First-principles data

Experimentally, HgSe (F-43m) has a volume of 27.98 Å³/atom (diffraction). zincblende HgSe was studied in LDA, where its atomic volume equals 28.0 Å³ per atom.
Within PBE+D3(BJ), monoclinic Pt₂TeSe₃ (P2/m) is found to have an atomic volume of 20.9 Å³ per atom.